compound	space group	case	theory	remark	result	measured
Na2SeCl2Br4	I4/m	-	WC	doubtful: it includes the strain energy of another functional's geometry	enthalpy of formation -0.96 eV per atom	-
GaAl3P4	Pmm2	-0.75% biaxial strain in the (100) plane	DFT-PBEsol	-	distance from gallium to the furthest atom in its first coordination sphere 2.358 Å; out-of-plane strain ε⊥ for the (100) orientation 0.496 %	-
CdSnS	P3m1	+2.4% biaxial strain in the (0001) plane	LAK	-	DOS within ~0.2 eV of EF 0.298 states/eV per atom; average Fermi velocity 6.421 10⁵ m/s	-
ZrTiSe₄	P2/m	-2% uniaxial strain along [010]	r2SCAN+D3(BJ)	-	V/N 23.4 Å³/atom	unstrained ZrTiSe4 (P2/m): volume = 23.13 Å³/atom (diffraction)
PdInF₆	P-1	-1.2% uniaxial strain along [100]	DFT-r2SCAN	doubtful: the average over energy may be far from the value at the Fermi level itself, and can even change the other way	DOS within ~0.2 eV of EF 0.592 states/eV per atom	-
Ir₃Co	I4/mmm	-1% uniaxial strain along [001]	DFT-PBEsol	-	V/N 13.1 Å³/atom	-
HfNi4S4	I-42m	+1% biaxial strain in the (110) plane, other dimensions held	DFT-HSE06	-	DOS within ~0.2 eV of EF 0.585 states/eV per atom; energy difference ΔE with respect to the unstrained lattice 2.185 meV/atom; average of the two in-plane principal stresses (tension taken as positive) 2.055 GPa	-
Al₃B₃N₃SbP₂	P31m	-	evGW0@PBEsol	-	onset of the high-absorption region (α ≥ 10/μm) 3.346 eV; power reflection coefficient at 589 nm 23.92 %; n at 589 nm 2.913; imaginary part of the refractive index at 589 nm 0.061; n at 193 nm 2.489; imaginary part of the refractive index at 193 nm 1.726	-
Li₃NbS₂Se₂	Cmm2	+1.6% biaxial strain in the (100) plane	DFT-PBEsol	-	V/N 28.9 Å³/atom	-
hexagonal diamond Si	P6₃/mmc	+0.75% shear strain between [11-20] and [0001]	DFT-r2SCAN	-	directionally averaged hole effective mass (harmonic mean) 0.262 mₑ; energy difference ΔE with respect to the unstrained lattice 0.190 meV/atom; τ_shear 0.402 GPa	unstrained Si (Fd-3m): hole mass = 0.537 m_e
K2YBiS4	P2/m	-	vdW-DF3-opt2	-	V/N 26.1 Å³/atom	-
SnCl₃Br	Pmn2₁	-	rev-vdW-DF2	doubtful: two programs disagree under rev-vdW-DF2	V/N 33.0 Å³/atom	-
Gd2CN2O2	P-3m1	on the lattice of Ho2CN2O2	DFT-r2SCAN	-	calculated bandgap energy 4.07 eV	-
Sc3SnO	Pm-3m	-	DFT (LDA)	-	DOS within ~0.2 eV of EF 0.912 states/eV per atom	-
Ag₂CuInS₄	I-42m	+0.8% biaxial strain in the (001) plane	PET-OMat-S (machine-learned potential)	-	energy difference ΔE with respect to the unstrained lattice 0.358 meV/atom; average of the two in-plane principal stresses (tension taken as positive) 0.320 GPa	-
Hf3ZrO8	P-42m	-	GW (G₀W₀@HSE06)	-	calculated bandgap energy 6.54 eV	-
Mo	Im-3m	-2.4% uniaxial strain along [001]	AM05	-	DOS within ~0.2 eV of EF 0.622 states/eV per atom; average Fermi velocity 8.068 10⁵ m/s; energy difference ΔE with respect to the unstrained lattice 12.96 meV/atom; stress along the uniaxial loading direction (positive for tension) -10.87 GPa	-
Hf₄Ti₂SiGe₃	Amm2	+2.4% uniaxial strain along [100]	DFT-r2SCAN	-	DOS within ~0.2 eV of EF 0.774 states/eV per atom; energy difference ΔE with respect to the unstrained lattice 5.861 meV/atom; stress along the uniaxial loading direction (positive for tension) 4.246 GPa	-
FeSCl	C2/m	-	rev-vdW-DF2+SOC	-	magnetic moment per atom 0.35 μB/atom	-
AuCuO	P2₁/m	-1% biaxial strain in the (100) plane	DFT-r2SCAN	-	V/N 15.1 Å³/atom	-
YTaN₂O	Fmmm	-	DFT-PBEsol	-	V/N 12.1 Å³/atom	-
Sr₃Rh₇Cu₂	R-3m	at 10 GPa	AM05	-	DOS within ~0.4 eV of EF 1.128 states/eV per atom	-
Pb2NbIrO6	Fm-3m	-	DFT-HSE06	-	calculated bandgap energy 2.05 eV	-
Mn₂CoGe	P4/mmm	+1.5% biaxial strain in the (001) plane	DFT-PBEsol	-	out-of-plane strain ε⊥ for the (001) orientation -1.500 %	-
Ni8N	P42/mnm	-	DFT-r2SCAN	-	DOS within ~0.4 eV of EF 0.990 states/eV per atom; DOS spin polarization near EF -50.11 %; maximum atom-resolved spin moment 0.779 μ_B	-
CdZn₃S₂Se₂	Pmm2	-	HSE12s	-	calculated smallest valence-to-conduction band gap at the same k-point 2.357 eV; directionally averaged hole effective mass (harmonic mean) 0.403 mₑ; modulus of rigidity (Hill average) 27.31 GPa; Young's modulus (Voigt–Reuss–Hill average) 71.96 GPa; Poisson's ratio (Hill) 0.317; polycrystalline P-wave velocity 4.599 km s⁻¹	-
Pt₆CuSb	P4/mmm	P4/mmm order with 67% unlike pairs	DFT-PBEsol	-	V/N 15.2 Å³/atom	-
Al₄SiC₄	P6₃mc	at 1.5 GPa	r2SCAN-L	-	CBM effective mass 0.34 mₑ	-
ZrOsCoGa	F-43m	-	PET-OMat-S (machine-learned potential)	-	V/N 15.1 Å³/atom	-
TiTaNiAl₅	P4/mmm	-	SevenNet-0 (machine-learned potential)	-	enthalpy of formation -0.34 eV per atom	-
K₃BrI₂	Imm2	-	DFT-HSE06	-	CBM effective mass 0.46 mₑ	-
monoclinic Cu2GeS3	Cc	+3.38% shear strain between [001] and [010]	GLLB-SC	-	calculated smallest valence-to-conduction band gap at the same k-point 1.158 eV	unstrained Cu2GeS3 (Cc): band gap = 1.59 eV (exciton photoluminescence)